DFT results

compound; symmetry; system; method; result; experimental value
FeNi3S4; P-43m; +3% biaxial strain in the (001) plane; PBEsol; "crystallographic density Dx 4.474 g/cm³; nearest-neighbor distance averaged over all atoms 2.165 angstrom; shortest Fe nearest-neighbour distance 2.148 angstrom; longest center-to-vertex distance in the Fe coordination polyhedron 2.148 angstrom; out-of-plane strain ε⊥ for the (001) orientation -1.457 %"; -
CsCu2F6Rb; I422; -; r2SCAN; crystallographic density Dx 4.983 g/cm³; -
C12H12N2Se2; P-1; -; HSE06+D3; "crystallographic density Dx 1.863 g/cm³; nearest-neighbor distance averaged over all atoms 1.200 angstrom; length of lattice vector a 6.717 angstrom; b-axis lattice constant 7.534 angstrom; cell length c 7.507 angstrom; average distance from the Se site to the atoms in its nearest-neighbour shell 1.908 angstrom"; -
Ag4In3Sn3; P3m1; -; r2SCAN; "crystallographic density Dx 7.866 g/cm³; nearest-neighbor distance averaged over all atoms 2.826 angstrom; length of lattice vector a 4.513 angstrom; average nearest-neighbor distance at the 8-coordinate Ag site 2.878 angstrom"; -
AlB2-type hafnium diboride; P6/mmm; -; r2SCAN; "crystallographic density Dx 11.24 g/cm³; nearest-neighbor distance averaged over all atoms 2.043 angstrom; length of lattice vector a 3.134 angstrom; cell length c 3.477 angstrom; average nearest-neighbor distance at the 12-coordinate Hf site 2.509 angstrom"; density 11.2 g/cm³ (hexagonal, theoretical density), a = 3.142, c = 3.476 Å
AgCu5; P-62m; -; r2SCAN; "crystallographic density Dx 9.436 g/cm³; nearest-neighbor distance averaged over all atoms 2.559 angstrom; length of lattice vector a 4.523 angstrom; cell length c 4.228 angstrom; average nearest-neighbor distance at the 12-coordinate Ag site 2.632 angstrom"; -
ZnRhTe; F-43m; -1.2% biaxial strain in the (110) plane; r2SCAN; "crystallographic density Dx 8.606 g/cm³; nearest-neighbor distance averaged over all atoms 2.637 angstrom; shortest Rh nearest-neighbour distance 2.635 angstrom; longest center-to-vertex distance in the Rh coordination polyhedron 2.660 angstrom; out-of-plane strain ε⊥ for the (110) orientation 1.595 %"; -
As3Ga3InP; Pmm2; -; r2SCAN; "crystallographic density Dx 5.144 g/cm³; nearest-neighbor distance averaged over all atoms 2.444 angstrom; length of lattice vector a 4.036 angstrom; b-axis lattice constant 8.103 angstrom; cell length c 5.723 angstrom; average nearest-neighbor distance at the 4-coordinate As site 2.505 angstrom"; -
Sr2Pd2Ag; C2/c; -; PBEsol; "crystallographic density Dx 6.999 g/cm³; nearest-neighbor distance averaged over all atoms 2.864 angstrom; length of lattice vector a 9.998 angstrom; b-axis lattice constant 5.771 angstrom; cell length c 8.426 angstrom; β angle of the conventional unit cell 104.5 °"; -
MgHg2Zn2S5; C2221; -; HSE06; "crystallographic density Dx 5.223 g/cm³; nearest-neighbor distance averaged over all atoms 2.427 angstrom; length of lattice vector a 5.657 angstrom; b-axis lattice constant 28.49 angstrom; cell length c 5.654 angstrom; average nearest-neighbor distance at the 4-coordinate S site 2.458 angstrom"; -
Pd6SbTl; P4/mmm; -; r2SCAN; "crystallographic density Dx 12.21 g/cm³; nearest-neighbor distance averaged over all atoms 2.830 angstrom; length of lattice vector a 5.724 angstrom; cell length c 4.006 angstrom; average nearest-neighbor distance at the 12-coordinate Tl site 2.868 angstrom"; -
ordered GeS0.5Se1.5; Pm; -; r2SCAN+rVV10; "crystallographic density Dx 5.164 g/cm³; nearest-neighbor distance averaged over all atoms 2.489 angstrom; length of lattice vector a 6.096 angstrom; b-axis lattice constant 3.553 angstrom; cell length c 6.149 angstrom; β angle of the conventional unit cell 90.00 °"; -
Cu5FeV2; P-4m2; -; PBEsol; "crystallographic density Dx 8.447 g/cm³; nearest-neighbor distance averaged over all atoms 2.452 angstrom; length of lattice vector a 3.994 angstrom; cell length c 5.860 angstrom; average nearest-neighbor distance at the 8-coordinate Fe site 2.460 angstrom"; -
BaZrPI; R3m; -; r2SCAN; "crystallographic density Dx 5.439 g/cm³; nearest-neighbor distance averaged over all atoms 2.880 angstrom; length of lattice vector a 4.139 angstrom; cell length c 23.85 angstrom; average nearest-neighbor distance at the 3-coordinate Ba site 3.086 angstrom"; -
Ca2Co2Cu; Immm; -; PBEsol; "crystallographic density Dx 4.905 g/cm³; nearest-neighbor distance averaged over all atoms 2.577 angstrom; length of lattice vector a 4.277 angstrom; b-axis lattice constant 4.684 angstrom; cell length c 8.841 angstrom; average nearest-neighbor distance at the 4-coordinate Co site 2.393 angstrom"; -
Ga4ScY3; Im-3m; -; r2SCAN; "crystallographic density Dx 5.642 g/cm³; nearest-neighbor distance averaged over all atoms 3.045 angstrom; length of lattice vector a 7.031 angstrom; average nearest-neighbor distance at the 8-coordinate Ga site 3.045 angstrom"; -
Mg3Se2Te3Zn2; Imm2; -; r2SCAN; "crystallographic density Dx 4.291 g/cm³; nearest-neighbor distance averaged over all atoms 2.633 angstrom; length of lattice vector a 4.319 angstrom; b-axis lattice constant 4.336 angstrom; cell length c 30.76 angstrom; average nearest-neighbor distance at the 4-coordinate Mg site 2.733 angstrom"; -
AgGaNi4; Cmmm; -; r2SCAN; "crystallographic density Dx 9.513 g/cm³; nearest-neighbor distance averaged over all atoms 2.479 angstrom; length of lattice vector a 3.741 angstrom; b-axis lattice constant 10.35 angstrom; cell length c 3.717 angstrom; average nearest-neighbor distance at the 14-coordinate Ni site 2.688 angstrom"; -
CoIr2Nb; Ama2; -; r2SCAN; "crystallographic density Dx 15.96 g/cm³; nearest-neighbor distance averaged over all atoms 2.614 angstrom; length of lattice vector a 4.370 angstrom; b-axis lattice constant 9.445 angstrom; cell length c 5.408 angstrom; average nearest-neighbor distance at the 12-coordinate Nb site 2.716 angstrom"; -
Ir2Ni; Pnma; -; r2SCAN; "crystallographic density Dx 18.64 g/cm³; nearest-neighbor distance averaged over all atoms 2.606 angstrom; length of lattice vector a 5.303 angstrom; b-axis lattice constant 3.762 angstrom; cell length c 7.917 angstrom; average nearest-neighbor distance at the 12-coordinate Ir site 2.653 angstrom"; -
Cu3Pb; Pmmn; -; r2SCAN; "crystallographic density Dx 10.56 g/cm³; nearest-neighbor distance averaged over all atoms 2.558 angstrom; length of lattice vector a 4.179 angstrom; b-axis lattice constant 5.403 angstrom; cell length c 5.544 angstrom; average nearest-neighbor distance at the 12-coordinate Pb site 2.943 angstrom"; -
Se3Sn2Te2Zn3; R-3m; -; r2SCAN; "crystallographic density Dx 6.431 g/cm³; nearest-neighbor distance averaged over all atoms 2.852 angstrom; length of lattice vector a 4.076 angstrom; cell length c 49.84 angstrom; average nearest-neighbor distance at the 6-coordinate Zn site 2.828 angstrom"; -
Co4Cu3Ni; Immm; -; r2SCAN; "crystallographic density Dx 9.082 g/cm³; nearest-neighbor distance averaged over all atoms 2.444 angstrom; length of lattice vector a 3.576 angstrom; b-axis lattice constant 3.636 angstrom; cell length c 13.64 angstrom; average nearest-neighbor distance at the 12-coordinate Cu site 2.509 angstrom"; -
Ba3Mn2O6Sr; C2; -; r2SCAN; "crystallographic density Dx 5.862 g/cm³; nearest-neighbor distance averaged over all atoms 2.195 angstrom; length of lattice vector a 5.524 angstrom; b-axis lattice constant 13.11 angstrom; cell length c 5.523 angstrom; β angle of the conventional unit cell 92.59 °"; -
Cd2MgO6W; P2_1/c; -; r2SCAN; "crystallographic density Dx 7.669 g/cm³; nearest-neighbor distance averaged over all atoms 2.011 angstrom; length of lattice vector a 5.372 angstrom; b-axis lattice constant 5.507 angstrom; cell length c 9.418 angstrom; β angle of the conventional unit cell 124.7 °"; -
W2S3Se; P3m1; -; r2SCAN+D3(BJ); "crystallographic density Dx 7.995 g/cm³; nearest-neighbor distance averaged over all atoms 2.428 angstrom; length of lattice vector a 3.204 angstrom; cell length c 12.68 angstrom; average nearest-neighbor distance at the 6-coordinate W site 2.437 angstrom"; -
Hf5P4; I4/m; -; r2SCAN; "crystallographic density Dx 8.983 g/cm³; nearest-neighbor distance averaged over all atoms 2.569 angstrom; length of lattice vector a 10.26 angstrom; cell length c 3.573 angstrom; average nearest-neighbor distance at the 6-coordinate P site 2.638 angstrom"; -
Ba3CaIr2O8; P-3m1; -; r2SCAN; "crystallographic density Dx 6.879 g/cm³; nearest-neighbor distance averaged over all atoms 2.114 angstrom; length of lattice vector a 5.814 angstrom; cell length c 7.953 angstrom; average nearest-neighbor distance at the 4-coordinate Ir site 1.921 angstrom"; -
AgF2H; R-3m; -; PBEsol; "crystallographic density Dx 4.413 g/cm³; nearest-neighbor distance averaged over all atoms 1.470 angstrom; length of lattice vector a 3.691 angstrom; cell length c 14.05 angstrom; average nearest-neighbor distance at the 6-coordinate Ag site 2.444 angstrom"; -
cadmium metavanadate; Amm2; -; HSE06; "crystallographic density Dx 3.321 g/cm³; nearest-neighbor distance averaged over all atoms 1.770 angstrom; length of lattice vector a 5.173 angstrom; b-axis lattice constant 5.888 angstrom; cell length c 10.19 angstrom; average nearest-neighbor distance at the 5-coordinate Cd site 2.249 angstrom"; CdV2O6 (C2/m): density 4280 kg/m³
HfPtS6V; Cm; -; r2SCAN+rVV10; "crystallographic density Dx 5.744 g/cm³; nearest-neighbor distance averaged over all atoms 2.386 angstrom; length of lattice vector a 13.13 angstrom; b-axis lattice constant 3.480 angstrom; cell length c 8.146 angstrom; β angle of the conventional unit cell 106.7 °"; -
CoGe2Ta2; C2/m; -; r2SCAN; "crystallographic density Dx 12.64 g/cm³; nearest-neighbor distance averaged over all atoms 2.411 angstrom; length of lattice vector a 9.551 angstrom; b-axis lattice constant 3.779 angstrom; cell length c 9.289 angstrom; β angle of the conventional unit cell 117.4 °"; -